Calculated properties

crystal; space group; system; method; remark; mean electron mass [electron masses]; experiment
PbCdSe2; No. 166; -; TPSS; -; 0.20; -
Cd2HgSSe2; I-4m2; -; PBEsol+D3; doubtful: the gap is so narrow that the bands may be inverted; 0.03; -
half-Heusler TiNiSn; -; -; WC; -; 0.76; electron mass = 1.9 m_e (half-Heusler, polycrystal, 1.3e+19 carriers per cm³, 298 K, density-of-states, derived from Seebeck coefficient and carrier density, minor Ti6Sn5 and Sn phases, Seebeck and Hall)
wurtzite AlN; No. 186; under biaxial strain of +2% in the (0001) plane; revPBE; -; 0.29; -
YAlN2; No. 156; under biaxial strain of +1% in the (0001) plane; GGA-PBEsol; -; 0.24; -
löllingite-type RuAs2; -; -; GGA-PBEsol; -; 0.70; -
ScGaN2; No. 156; -; GGA-PBE; -; 0.22; -
wurtzite CdSe; P63mc; -3% biaxial strain in the (0001) plane, other dimensions held; GGA-PBEsol; -; 0.06; unstrained CdSe (P63mc): electron mass = 0.13 m_e (mean value)
akimotoite (MgSiO3); No. 148; 9 GPa; GGA-PBEsol; -; 0.41; -
rutile SnO2; P42/mnm; at 8 GPa; revPBE+D3; -; 0.16; SnO2 (P42/mnm) at ambient pressure: electron mass = 0.3 m_e (density-of-states)
zinc blende GaP; No. 216; 0.5 GPa; GGA-PBE; -; 0.32; GaP (F-43m): electron mass = 0.25 m_e (n-type, cyclotron mass, B along [100], pulsed-field cyclotron resonance)
hexagonal ZnS; -; 10 GPa; LDA; -; 0.19; ZnS (P63mc) at ambient pressure: electron mass = 0.28 m_e (experimental value quoted from Madelung's 1992 compilation)
antifluorite K2Te; -; under biaxial strain of +1% in the (001) plane; GGA-PBE; -; 0.29; -
Cu2O; No. 224; under biaxial strain of +1% in the (001) plane; MS2; -; 0.99; unstrained Cu2O (cuprite, Pn-3m): electron mass = 0.99 m_e (polaron mass, uncorrected)
BaCO3; R3m; +3% uniaxial strain along [0001]; PBE+D3(BJ); -; 0.88; -
ScGaAlN3; No. 156; in the ScInAlN3 lattice; r²SCAN; -; 0.51; -
B2SbP; No. 115; -; PBEsol+D3(BJ); -; 0.30; -
HfSiC2; No. 156; -; r²SCAN; -; 0.35; -
InScN2; No. 160; -; GGA-PBEsol; -; 0.20; -
MgZnO2; No. 115; under biaxial strain of +1.6% in the (100) plane; r²SCAN; -; 0.29; -
NaTaN2; No. 166; under biaxial strain of -0.8% in the (11-20) plane; r²SCAN; doubtful; 0.60; -
InGaAlAs3; No. 44; -; MS2; -; 0.07; -
rock salt CaSe; No. 225; (001) plane strained biaxially by -3%, remaining dimensions unchanged; AM05; doubtful; 0.35; -
alpha-quartz SiO2; No. 154; -; GGA-PBEsol; -; 0.50; SiO2 (amorphous): electron mass = 0.5 m_e (film, tunnelling effective mass, thermally grown thin oxide, Fowler-Nordheim tunnelling)